Ga2InScO6 [R3] (-1.5% biaxial strain in the (0001) plane) was studied in r2SCAN, where its average volume per atom equals 10.7 Å^3/atom.
VTaSe5 [Pm] (+2% biaxial strain in the (001) plane) was studied in PBE+D3(BJ), where its average volume per atom equals 28.5 Å^3/atom.
GaIn2ScO6 [R3] was studied in PBE, where its average volume per atom equals 12.0 Å^3/atom.
Within PBEsol, InSc3O6 [Pc] is found to have an average volume per atom of 11.5 Å^3/atom.
Experiment gives CuTe (Pmmn) a volume of 21.37 Å³/atom (diffraction). copper monotelluride [P6_3mc] was studied in PBEsol, where its average volume per atom equals 24.1 Å^3/atom.
Ga3Zn3Pt4 [P2/m] (+2.4% biaxial strain in the (001) plane) was studied in PET-OMAD-S (machine-learned potential), where its average volume per atom equals 16.3 Å^3/atom.
Within PBE, Pd3Ge [Pm-3m] is found to have an average volume per atom of 15.2 Å^3/atom.
SnSiO4 [P2_1] was studied in PBE, where its average volume per atom equals 18.6 Å^3/atom.
In the lab, unstrained Na4TeO5 (P-1) shows a volume of 11.88 Å³/atom (diffraction). Na4TeO5 [P-1] (+3.6% biaxial strain in the (001) plane) was studied in PBEsol, where its average volume per atom equals 13.1 Å^3/atom.
Cu3Co2 [R-3m] (-3% biaxial strain in the (0001) plane) was studied in MACE-MPA-0 (machine-learned potential), where its average volume per atom equals 11.0 Å^3/atom.
WTaSSe3 [P3m1] (-2.4% biaxial strain in the (11-20) plane) was studied in rVV10, where its average volume per atom equals 20.5 Å^3/atom.
B2 ruthenium monosilicide was studied in LDA, where its average volume per atom equals 12.2 Å^3/atom.
TlBiTe2 [R-3m] was studied in PBEsol, where its average volume per atom equals 34.0 Å^3/atom.
Within rev-vdW-DF2, Ti4SSe7 [P3m1] is found to have an average volume per atom of 21.1 Å^3/atom.
SnSi7 [Pmm2] was studied in PBE, where its average volume per atom equals 22.1 Å^3/atom.
SrPCl [I4mm] was studied in PBEsol, where its average volume per atom equals 28.4 Å^3/atom.